Simulation summary

At the PBE level, B2 NbRu (Pm-3m) (remark: doubtful: it includes the strain energy of another functional's geometry) shows an E_f of -0.1 eV atom⁻¹.
At the PET-OMat-S (machine-learned potential) level, Fe2CTe (Pmc21) shows an isotropic shear modulus μ (Hill approximation) of 54.37 GPa, an aggregate Young's modulus Y (VRH) of 138.6 GPa, a Poisson's ratio from the Hill-averaged bulk and shear moduli of 0.275, a longitudinal sound speed in the polycrystalline material of 4.645 km/s, a shear sound speed (polycrystalline) of 2.590 km/s and a Debye temperature from elastic constants of 366.3 K.
According to PBE+D3(BJ), W2Sn2SSe7 (P3m1) has an E_f of -0.3 eV atom⁻¹.
According to SevenNet-l3i5 (machine-learned potential), TiMo2B6 (R-3m) has an elastic stiffness constant C44 of 66.42 GPa, a Poisson's ratio from the Hill-averaged bulk and shear moduli of 0.362, a longitudinal sound speed in the polycrystalline material of 7.933 km/s, a shear sound speed (polycrystalline) of 3.694 km/s and a Debye temperature from elastic constants of 601.6 K.
According to MACE-MPA-0 (machine-learned potential), MgPbS2 (P-4m2) (remark: doubtful: the cell is unstable against strain in DFT) has an elastic stiffness constant C11 of 51.56 GPa, an elastic stiffness constant C12 of 22.28 GPa, an elastic stiffness constant C13 of 33.83 GPa, an elastic stiffness constant C33 of 66.76 GPa and an elastic stiffness constant C44 of -10.60 GPa.
Experiment gives unstrained NaLuS2 (R-3m) a volume of 21.49 Å³/atom (293 K, diffraction). At the PBE level, sodium lutetium sulfide (R-3m) (+1.5% uniaxial deformation along [1-100]) shows an atomic volume of 22 Å3/atom.
According to PET-MAD-S 1.6 (machine-learned potential), ScYAlN3 (P3m1) has an elastic stiffness constant C44 of 129.4 GPa.
According to AM05, D022-TiGa3 (I4/mmm) has a DOS within ~0.2 eV of EF of 0.375 states/eV per atom.
When unstrained SiO2 (P42/mnm) is measured, the optical gap is 8.75 eV (single crystal, 290 K, optical absorption threshold). At the HSE06@PBE level, silicon(IV) oxide (Pna21) (+3% equibiaxial strain in (001), other strain components zero) shows a computed Eg^dir of 7.238 eV.
According to PBEsol, Ga3PAs2 (Cc) has a configurational energy (Cm ordering taken as zero) of -2.713 meV per atom.
At the PBEsol level, Al3NAs2 (P3m1) shows a crystallographic density Dx of 3.693 g/cm3, an average nearest-neighbor distance ⟨dNN⟩ of 2.177 Å, an a-axis lattice constant of 3.708 Å, a lattice constant c of 9.244 Å and an average nearest-neighbor distance at the 4-coordinate N site of 2.115 Å.
When unstrained CdS (zincblende, F-43m) is measured, the band gap is 2.4 eV (300 K, direct). According to GW (G₀W₀@PBE), cubic cadmium monosulfide (F-43m) ([001] axis strained by +2%, remaining dimensions unchanged) has a computed Eg^dir of 1.852 eV.